DFT results

crystal & symmetry & case & functional & K$_0$ [GPa] & experiment \\
\hline
Ag$_3$Ni$_3$Sn$_2$ & P$\bar{4}$m2 & - & MACE-MPA-0 (machine-learned potential) & 111 & - \\
CoMnNiS4 & Imma & - & MACE-MPA-0 (machine-learned potential) & 108 & - \\
CdI2-type stannic selenide & - & - & PBE+D3(BJ) & 35 & - \\
HfZrSiGeO8 & I-4m2 & - & SevenNet-0 (machine-learned potential) & 200 & - \\
TiW6 & Fmmm & - & PET-OMAD-S (machine-learned potential) & 257 & - \\
niobium monophosphide & I4$_1$md & - & LDA & 211 & bulk modulus = 207 GPa (synchrotron XRD in a diamond anvil cell) \\
rock-salt indium mononitride & - & - & r²SCAN & 186 & bulk modulus = 163 GPa (rock-salt, high-pressure phase, zero-pressure value, energy-dispersive XRD) \\
AuInO$_2$ & R$\bar{3}$m & in the AgInO$_2$ lattice & MACE-MPA-0 (machine-learned potential) & 106 & - \\
LuO$_3$Sc & P$\bar{3}$m1 & - & GGA-PBEsol & 176 & - \\
CrN$_2$Ta & Pmm2 & - & PET-OMat-S (machine-learned potential) & 282 & - \\
Pb7SeTe6 & C2/m & - & GFN1-xTB (tight binding) & 95 & - \\
Cs$_6$I$_4$O & R$\bar{3}$c & - & GGA-PBE & 8 & - \\
magnesium telluride & F$\bar{4}$3m & - & GGA-PBE & 34 & - \\
B2 iron rhodium & - & - & r²SCAN & 218 & - \\
Ag$_3$CuI$_4$ & R$\bar{3}$m & - & GFN1-xTB (tight binding) & 62 & - \\
ordered MgS$_{0.5}$Se$_{0.5}$ & R3m & - & GGA-PBEsol & 53 & - \\